## Co3Cu in Pm-3m, (111) surface, 8.2 Å film
PBEsol results
E_vac − E_F: 5.08 eV

## FeNiB2 in Pmn2_1, no. 31, (1 0 0) surface plane, 6.1 Å thick film
r2SCAN results
remark: doubtful
E_vac − E_F: 5.13 eV

## Cu4Zn in I4/m, no. 87, (1 1 0) surface plane, 4.1 Å thick film
revPBE results
E_vac − E_F: 3.80 eV

## Nb2S5 in Pmmn, no. 59, (0 1 0) surface plane, 22.6 Å thick film
PBE results
E_vac − E_F: 5.40 eV

## CoNiBr4 in C2/m, no. 12, atomically thin sheet, 2 ML
AM05 results
E_vac − E_F: 5.64 eV

## iron palladium in P6_3/mmc, no. 194, (10-10) surface plane, 9.3 Å thick film
PBEsol results
E_vac − E_F: 4.90 eV

## ordered Hf0.5Zr0.5Si in Pmc2_1, no. 26, (0 1 0) surface plane, 5.3 Å thick film
PBE results
E_vac − E_F: 3.97 eV

## ZrTaS2Se2 in Pm, no. 6, atomically thin sheet, 2 ML
r2SCAN+D3(BJ) results
remark: doubtful
E_vac − E_F: 5.19 eV

## arsenic trisulfide, neutral missing As atom (site 3 of 4) in a sheet, 20 atoms/cell
r2SCAN results
remark: doubtful
E_vac − E_F: 5.11 eV

## WC-type MoN in P-6m2, (11-20) surface, 10.0 Å film
LDA results
E_vac − E_F: 4.63 eV
experimental value: MoN (phase not stated): work function 5.33 eV (capacitor top electrode material)

## CoNiSi4, (11-20) surface slab, approximately 9 Å thick, {110} in cubic notation
PBEsol results
E_vac − E_F: 5.04 eV

## CoAgAl4 in R-3m, no. 166, (11-20) surface plane, 8.3 Å thick film
AM05 results
E_vac − E_F: 4.17 eV

## InS, Ge substituting for In in a sheet, 25% Ge
PBE+D3(BJ) results
remark: doubtful
E_vac − E_F: 4.37 eV

## titanium diselenide, atomically thin sheet
RPBE+SOC results
E_vac − E_F: 5.22 eV

## TiTaNbC3 in Imm2, no. 44, (0 1 0) surface plane, 4.4 Å thick film
PBEsol results
E_vac − E_F: 3.55 eV

## RhNiAl2 in P4/mmm, no. 123, (1 1 0) surface plane, 6.3 Å thick film
PBE results
E_vac − E_F: 4.74 eV

## 2H-tantalum disulfide, atomically thin sheet, 2 ML
optB86b-vdW results
E_vac − E_F: 6.11 eV
experimental value: TaS2 (P63/mmc): work function 5.6 eV

## ordered Ta0.5Nb0.5W in C2/c, no. 15, (0 0 1) surface plane, 6.9 Å thick film
PBE results
E_vac − E_F: 4.68 eV

## HfRh3 in Pm-3m, no. 221, (1 1 1) surface plane, 6.8 Å thick film
PBE results
E_vac − E_F: 4.67 eV

## FeCoNi in Imm2, no. 44, (0 1 0) surface plane, 3.5 Å thick film
PBEsol results
E_vac − E_F: 4.76 eV

## TiVSi4 in Amm2, no. 38, (0 1 0) surface plane, 7.0 Å thick film
AM05 results
E_vac − E_F: 4.28 eV

## CaF2-type nickel disilicide, (1 1 1) surface plane, 12.4 Å thick film
vdW-DF-cx results
E_vac − E_F: 4.53 eV
experimental value: NiSi2 (Fm-3m): work function 5.03 eV

## rutile vanadium dioxide, (1 0 0) surface plane, 6.8 Å thick film
PBE results
E_vac − E_F: 5.49 eV
experimental value: VO2 (P21/c): work function 4.81 eV

## Fe2CoO3 in I4/mmm, no. 139, (0 0 1) surface plane, 19.0 Å thick film
PBEsol results
E_vac − E_F: 3.97 eV

## B1 scandium nitride, (1 1 0) surface plane, 14.2 Å thick film
PBEsol results
E_vac − E_F: 3.22 eV

## HfNb3Ti2C6 in C2/m, no. 12, (1 0 0) surface plane, 6.6 Å thick film
LDA results
E_vac − E_F: 4.12 eV

## HfTiB2 in Pmn21, (100) surface, 6.2 Å film
PBE results
E_vac − E_F: 3.79 eV

## NbSiAs, (100) film, about 10 Å thick, with Sn for the outermost As
PBE results
E_vac − E_F: 4.39 eV

## indium in Fm-3m, no. 225, (0 0 1) surface plane, 7.2 Å thick film
PBE results
E_vac − E_F: 4.11 eV
experimental value: In (tetragonal, In type, I4/mmm): work function 4.08 eV

## hcp ruthenium in P6_3/mmc, no. 194, (0001) surface plane, 12.9 Å thick film
RPBE results
E_vac − E_F: 4.81 eV
experimental value: work function 5.52 eV (single crystal, (0001) face, photoemission)

## ZrNi, (010) surface slab, t ≈ 10 Å, outermost Zr atoms replaced with Ti
PBEsol results
E_vac − E_F: 3.41 eV

## Fe in Fm-3m, (111) surface, 3.9 Å film
r2SCAN results
remark: doubtful
E_vac − E_F: 5.16 eV
experimental value: Fe (bcc, Im-3m): work function 4.81 eV (single crystal, (111) face, photoemission)